| Formula | Space group | System | experiment | Theory | Remark | Result |
|---|---|---|---|---|---|---|
| ordered CoAsTe<sub>0.5</sub>Se<sub>0.5</sub>(102) slab | No. 4 | treated as non-magnetic | - | r²SCAN+rVV10 | - | E<sub>surf</sub> 1.21 J m-2 |
| Mg<sub>15</sub>RuS<sub>16</sub> | No. 229 | - | - | r²SCAN+rVV10 | - | formation enthalpy -1.58 eV per atom |
| CaMg2Te3 | P63/mmc | - | - | HSE06 with spin-orbit coupling where it matters, at 300 K | - | valence-band DOS effective mass m<sub>d</sub>* from HSE06 0.77 m_0 |
| CaGd<sub>3</sub>LuSi<sub>3</sub>O<sub>13</sub> | No. 173 | - | - | r²SCAN | the magnetic order is undecided | magnetic moment 0.00 Bohr magnetons per atom |
| NbMo<sub>2</sub>O<sub>8</sub>F | No. 9 | - | - | HSE06+D3 | - | cell volume per atom 13.5 Å³ per atom |
| In<sub>4</sub>Al<sub>2</sub>S<sub>9</sub> | No. 36 | - | - | r²SCAN+rVV10 | - | bulk elastic modulus 40 GPa |
| CsHf2S4 | P21/m | - | - | r²SCAN | - | cell volume per atom 27.9 Å³ per atom |
| Os<sub>5</sub>B<sub>6</sub> | No. 194 | - | - | r²SCAN | - | cell volume per atom 10.0 Å³ per atom |
| PtGe<sub>2</sub> (platinum digermanide) | No. 225 | - | - | r²SCAN | - | modulus of rigidity 12 GPa; Young's modulus of elasticity 34 GPa |
| GdHO (gadolinium hydride oxide) | No. 216 | - | - | r²SCAN | - | formation enthalpy -2.41 eV per atom |
| CoSc<sub>2</sub>SbI<sub>2</sub>(11-20) slab | No. 156 | treated as non-magnetic | - | r²SCAN+rVV10 | - | E<sub>surf</sub> 0.89 J m-2 |
| KSr<sub>7</sub>As<sub>3</sub>Te<sub>3</sub> | No. 146 | - | - | r²SCAN+rVV10 | - | modulus of rigidity 24 GPa; Young's modulus of elasticity 58 GPa |
| 10H-carborundum | No. 156 | - | volume = 10.34 Å³/atom (diffraction) | r²SCAN+rVV10 | - | cell volume per atom 10.3 Å³ per atom |
| Cs2Ba4Ag2Au21 | C2/m | - | - | r²SCAN | - | bulk elastic modulus 30 GPa |
| wurtz-stannite Li<sub>2</sub>CdSiS<sub>4</sub> | - | - | band gap = 3.76 eV (orthorhombic), band gap = 3.76 eV | HSE | - | calculated E<sub>g</sub>^dir 3.90 eV; calculated electronic band gap E<sub>g</sub> with SOC included 3.87 eV |
| Ca2Hf2ZrC3O2 | I4/mmm | - | - | r²SCAN | - | theoretical density 7.55 g/cm^3; formation energy ΔE<sub>cp</sub> relative to the most competing phases 113 meV per atom; cohesive energy per atom 6.92 eV per atom; electronic DOS g(E<sub>F</sub>) 0.09 per eV per atom |